- Li$_{4}$O$_{12}$Ti$_{5}$ (C2/c): r2SCAN mean atomic volume 10 Å³ per atom
- LuRbSe$_{2}$ (R$\bar{3}$m): r2SCAN+rVV10 mean atomic volume 29 Å³ per atom [experiment: volume 29.06 Å³/atom (153 K, diffraction)]
- Hg3PCl3 (P-3m1): r2SCAN+rVV10 mean atomic volume 26 Å³ per atom
- NaAlSi (P4/nmm): PBE mean atomic volume 21 Å³ per atom [experiment: volume 21.03 Å³/atom (diffraction)]
- CaCeBi2O6 (C2/m): r2SCAN mean atomic volume 16 Å³ per atom
- Ba$_{5}$Nb$_{2}$O$_{10}$ (P1): r2SCAN mean atomic volume 20 Å³ per atom
- BrSeW (P$\bar{1}$): r2SCAN+rVV10 mean atomic volume 23 Å³ per atom
- YTi2Si (Cmcm): r2SCAN mean atomic volume 20 Å³ per atom
- YRhO3 (R-3c): r2SCAN mean atomic volume 11 Å³ per atom
- La2MgO4 (Cmce): r2SCAN mean atomic volume 14 Å³ per atom
- La2LuMg (Fm-3m): r2SCAN mean atomic volume 32 Å³ per atom
- C14 Mg$_{2}$Sr (P6$_{3}$/mmc): r2SCAN mean atomic volume 31 Å³ per atom [experiment: volume 31.40 Å³/atom (diffraction)]